formula, space group, functional, result, measured
Ir2Co3AgAl6, "P-3m1, No. 164", PET-OMat-S (machine-learned potential), elastic tensor component C44 49.74 GPa; Hill-averaged Poisson ratio 0.350; polycrystalline P-wave velocity 5.256 km s⁻¹; transverse acoustic velocity vT in polycrystalline form 2.522 km s⁻¹; elastic Debye temperature θD 357.4 K, -
diamond-cubic germanium, -, DFT (PBE), V/N 24.0 Å³/atom, "volume 22.64 Å³/atom (298 K, diffraction)"